Calculated properties

cesium oxide (Pnnm) / HSE06 / computed smallest direct gap 2.239 eV; vs experiment: Cs2O (R-3m): smallest direct gap = 2.2 eV (powder, 4.2 K, optical absorption)
GaAlNP (Pmc2$_{1}$) / HSE06@PBE / computed smallest direct gap 1.104 eV
PbPS$_{3}$, 2D sheet / HSE06 / computed smallest direct gap 3.004 eV
HfZr$_{3}$S$_{8}$ (P1), [100] axis strained uniaxially by -0.8% / HSE06@PBE / computed smallest direct gap 2.050 eV
BiSbSTe$_{2}$ (R3m), biaxially strained by +2.4% in the (0001) plane / HSE06@PBE / computed smallest direct gap 0.665 eV
ScInN$_{2}$ (P3m1), biaxially strained by -2% in the (0001) plane / r²SCAN / computed smallest direct gap 1.827 eV
CsRbBiTlCl$_{6}$ (F-43m) / WC / computed smallest direct gap 1.724 eV
Mg$_{3}$Zn$_{5}$Te$_{8}$ (Pmm2), Pmm2 ordered phase, 58% dissimilar pairs / PBE / computed smallest direct gap 1.547 eV